First-principles data

Measurements on BeSiN2 (Pna21) find a volume of 8.36 Å³/atom (diffraction). HSE06 hybrid DFT predicts that BeSiN2 (space group Pmc21) has a mean atomic volume of 8 Å³ per atom.